In the lab, YNi2Si2 (I4/mmm) shows a = 3.963, c = 9.544 Å (powder X-ray diffraction). Calculations on YNi2Si2 in I4/mmm with PBEsol yield a lattice constant a of 3.926 Å, a lattice constant c of 9.443 Å, a density of 5.989 g/cm³ and a mean distance to the nearest neighbour of 2.428 Å. With PBEsol, we obtain for ordered K0.5Li0.5TaO3 in R3, No. 146 ((0001) in-plane biaxial strain of -0.75%) a lattice constant a of 5.500 Å, a lattice constant c of 13.93 Å, a density of 6.880 g/cm³, a mean distance to the nearest neighbour of 2.016 Å, a shortest distance from O to its first shell of neighbours of 1.922 Å and a longest distance from O to its first shell of neighbours of 2.133 Å. With PBEsol, we obtain for Mg2AsF in R-3m, No. 166 (at 10 GPa) a lattice constant a of 4.691 Å, a lattice constant c of 9.075 Å, a density of 4.105 g/cm³ and a mean distance to the nearest neighbour of 2.133 Å. Calculations on IrPtGe2 in Pmn21, No. 31 with r²SCAN yield a lattice constant a of 3.682 Å, a lattice constant b of 5.551 Å, a lattice constant c of 6.235 Å, a density of 13.88 g/cm³, a mean distance to the nearest neighbour of 2.473 Å and a shortest distance from Ir to its first shell of neighbours of 2.486 Å. Calculations on Sc5Co3Pt6Al7 in P-6, No. 174 with PBE yield a lattice constant a of 10.22 Å and a lattice constant c of 3.818 Å. With PBE+D3(BJ), we obtain for TiSn2S5Se in P3m1, No. 156 (+2.25% uniaxial deformation along [0001]) a lattice constant a of 3.592 Å, a lattice constant c of 17.67 Å, a density of 4.412 g/cm³, a mean distance to the nearest neighbour of 2.538 Å, a shortest distance from Ti to its first shell of neighbours of 2.436 Å and a longest distance from Ti to its first shell of neighbours of 2.599 Å. With PBEsol, we obtain for ordered Ge0.25Si0.75O2 in Immm, No. 71 ((001) in-plane biaxial strain of -0.75%) a lattice constant a of 5.431 Å, a lattice constant b of 5.945 Å, a lattice constant c of 6.052 Å, a density of 4.842 g/cm³, a mean distance to the nearest neighbour of 1.772 Å and a shortest distance from Ge to its first shell of neighbours of 1.846 Å. Measurements on La (hexagonal close-packed, P63/mmc) find a density of 6.17 g/cm³ (293 K). Calculations on hexagonal close-packed lanthanum metal (initially HCP) with r²SCAN yield a lattice constant a of 3.823 Å, a lattice constant c of 6.005 Å, a density of 6.069 g/cm³, a mean distance to the nearest neighbour of 3.727 Å and a shortest distance from La to another atom of 3.727 Å. Calculations on LaTi2BiO6 in R32, No. 155 ((0001) in-plane biaxial strain of +0.8%) with r²SCAN yield a lattice constant a of 5.736 Å, a lattice constant c of 12.95 Å, a density of 7.287 g/cm³, a mean distance to the nearest neighbour of 2.099 Å, a shortest distance from La to its first shell of neighbours of 2.439 Å and a longest distance from La to its first shell of neighbours of 2.753 Å. Calculations on Sc2InAl3N6 in Amm2, No. 38 ((001) in-plane biaxial strain of -2%) with PBE yield a lattice constant a of 4.304 Å, a lattice constant b of 4.309 Å, a lattice constant c of 13.18 Å, a density of 5.026 g/cm³ and a mean distance to the nearest neighbour of 2.074 Å. With PBE, we obtain for Ga6Al2NP7 in Pm, No. 6 ((100) in-plane biaxial strain of -1.6%) a lattice constant a of 9.359 Å, a lattice constant b of 3.756 Å, a lattice constant c of 9.181 Å, a density of 3.823 g/cm³, a mean distance to the nearest neighbour of 2.262 Å and a shortest distance from P to its first shell of neighbours of 2.322 Å. With PBE+D3(BJ), we obtain for WNb3S7Se in P3m1, No. 156 (at 6 GPa) a lattice constant a of 3.217 Å, a lattice constant c of 22.93 Å, a density of 6.188 g/cm³, a mean distance to the nearest neighbour of 2.437 Å, a shortest distance from S to its first shell of neighbours of 2.409 Å and a longest distance from S to its first shell of neighbours of 2.437 Å. Calculations on ordered Ga0.5Al0.5P in Cm, No. 8 with r²SCAN yield a lattice constant a of 14.33 Å, a lattice constant b of 3.853 Å, a lattice constant c of 9.205 Å, a density of 3.232 g/cm³ and a mean distance to the nearest neighbour of 2.362 Å. With PBE, we obtain for Pt2Si3 in P-3m1, No. 164 a lattice constant a of 4.014 Å, a lattice constant c of 5.835 Å, a density of 9.677 g/cm³ and a mean distance to the nearest neighbour of 2.491 Å. With PBEsol, we obtain for ordered Ge0.2Si0.8 in R3m, No. 160 a lattice constant a of 3.872 Å, a lattice constant c of 47.37 Å, a density of 2.996 g/cm³, a mean distance to the nearest neighbour of 2.359 Å, a shortest distance from Si to its first shell of neighbours of 2.347 Å and a longest distance from Si to its first shell of neighbours of 2.401 Å. With PBEsol, we obtain for ordered Ni3Ge0.5Si0.5 in P4/mmm, No. 123 a lattice constant a of 3.494 Å, a lattice constant c of 6.989 Å, a density of 8.815 g/cm³, a mean distance to the nearest neighbour of 2.447 Å, a shortest distance from Ge to its first shell of neighbours of 2.471 Å and a longest distance from Ge to its first shell of neighbours of 2.502 Å. Calculations on ordered Ge0.5625Si0.4375 in Pm, No. 6 ((100) in-plane biaxial strain of +1.2%) with PBEsol yield a lattice constant a of 6.763 Å, a lattice constant b of 3.984 Å, a lattice constant c of 13.06 Å, a density of 4.013 g/cm³, a mean distance to the nearest neighbour of 2.403 Å and a shortest distance from Si to its first shell of neighbours of 2.372 Å. With PBEsol, we obtain for CoNiSi2 in P21, No. 4 (-3% uniaxial deformation along [100]) a lattice constant a of 4.281 Å, a lattice constant b of 4.463 Å, a lattice constant c of 4.470 Å, a density of 6.760 g/cm³, a mean distance to the nearest neighbour of 2.295 Å and a shortest distance from Ni to its first shell of neighbours of 2.297 Å. With PBEsol, we obtain for HfAgTeSe in R3m, No. 160 (at 8 GPa) a lattice constant a of 3.600 Å, a lattice constant c of 22.00 Å, a density of 9.946 g/cm³ and a mean distance to the nearest neighbour of 2.716 Å. With PBE+D3(BJ), we obtain for In2TeSe in R3m a lattice constant a of 4.176 Å, a lattice constant c of 25.35 Å, a density of 5.676 g/cm³ and a mean distance to the nearest neighbour of 2.748 Å. As measured, W (Im-3m) has a = 3.165 Å (bcc, 298 K) and a density of 19.3 g/cm³ (bulk). With PBE, we obtain for W in Im-3m a lattice constant a of 3.183 Å, a density of 18.94 g/cm³, a mean distance to the nearest neighbour of 2.756 Å, a shortest distance from W to its first shell of neighbours of 2.756 Å and a longest distance from W to its first shell of neighbours of 2.756 Å. Experimentally, HfO2 (P21/c) has a = 5.117, b = 5.175, c = 5.291 Å (on the paper's own axes). Experimentally, unstrained HfO2 (monoclinic, baddeleyite type, P21/c) has a density of 10.108 g/cm³ (298 K, X-ray density). Calculations on monoclinic hafnium dioxide ((001) in-plane biaxial strain of -2%) with PBE yield a lattice constant a of 5.061 Å, a lattice constant b of 5.104 Å, a lattice constant c of 5.437 Å, a density of 10.07 g/cm³, a mean distance to the nearest neighbour of 2.059 Å and a shortest distance from O to its first shell of neighbours of 2.023 Å. Experiment gives unstrained Cu (Fm-3m) a density of 8.93 g/cm³ (wire). With PBEsol, we obtain for hcp Cu in P63/mmc (+2% biaxial strain in the (11-20) plane) a lattice constant a of 2.536 Å, a lattice constant c of 4.219 Å, a density of 9.140 g/cm³, a mean distance to the nearest neighbour of 2.471 Å, a shortest distance from Cu to its first shell of neighbours of 2.471 Å and a longest distance from Cu to its first shell of neighbours of 2.566 Å. With PBEsol, we obtain for lithium aluminum disulfide (LiAlS2) in P3m1, No. 156 ((0001) in-plane biaxial strain of +3%) a lattice constant a of 3.866 Å, a lattice constant c of 6.234 Å, a density of 2.017 g/cm³, a mean distance to the nearest neighbour of 2.250 Å, a shortest distance from S to its first shell of neighbours of 2.136 Å and a longest distance from S to its first shell of neighbours of 2.572 Å. With r²SCAN, we obtain for NbCu in R-3m a lattice constant a of 2.737 Å, a lattice constant c of 14.05 Å, a density of 8.548 g/cm³ and a mean distance to the nearest neighbour of 2.737 Å. In experiments on Si2N2O (Cmc21), a = 8.872, b = 5.492, c = 4.849 Å (diffraction, on the paper's own axes) and the density is 2.8 g/cm³ (theoretical (fully dense) density). Calculations on Si2N2O in Cmc21 with PBEsol yield a lattice constant a of 8.931 Å, a lattice constant b of 5.521 Å, a lattice constant c of 4.868 Å, a density of 2.773 g/cm³ and a mean distance to the nearest neighbour of 1.671 Å. With PBEsol, we obtain for InGa2AlO6 in R3 (-1.5% biaxial strain in the (0001) plane) a lattice constant a of 5.003 Å, a lattice constant c of 13.80 Å, a density of 6.284 g/cm³, a mean distance to the nearest neighbour of 1.921 Å, a shortest distance from O to its first shell of neighbours of 1.898 Å and a longest distance from O to its first shell of neighbours of 2.252 Å. With PBEsol, we obtain for WMo2N3 in C2/m, No. 12 (+1.2% uniaxial deformation along [001]) a lattice constant a of 14.66 Å, a lattice constant b of 2.817 Å, a lattice constant c of 5.744 Å, a density of 11.70 g/cm³, a mean distance to the nearest neighbour of 2.162 Å and a shortest distance from W to its first shell of neighbours of 2.153 Å. With PBEsol, we obtain for VCo2NiSi2 in P21/m (+1% uniaxial strain along [001]) a lattice constant a of 5.500 Å, a lattice constant b of 3.537 Å, a lattice constant c of 6.941 Å, a density of 6.978 g/cm³, a mean distance to the nearest neighbour of 2.291 Å and a shortest distance from Co to its first shell of neighbours of 2.207 Å. With PBE, we obtain for InGa3P3Sb in Pmm2 (+2.4% uniaxial strain along [100]) a lattice constant a of 4.159 Å, a lattice constant b of 8.246 Å, a lattice constant c of 5.709 Å, a density of 4.569 g/cm³, a mean distance to the nearest neighbour of 2.455 Å and a shortest distance from P to its first shell of neighbours of 2.391 Å. With r²SCAN, we obtain for Cd3SSe2 in Cm (-1% uniaxial strain along [001]) a lattice constant a of 22.33 Å, a lattice constant b of 4.297 Å, a lattice constant c of 6.914 Å, a density of 5.280 g/cm³, a mean distance to the nearest neighbour of 2.591 Å and a shortest distance from Se to its first shell of neighbours of 2.635 Å. With PBEsol, we obtain for CdMnSe2 in Cm (+1.6% biaxial strain in the (010) plane) a lattice constant a of 7.288 Å, a lattice constant b of 4.138 Å, a lattice constant c of 6.951 Å, a density of 5.154 g/cm³, a mean distance to the nearest neighbour of 2.533 Å and a shortest distance from Se to its first shell of neighbours of 2.502 Å.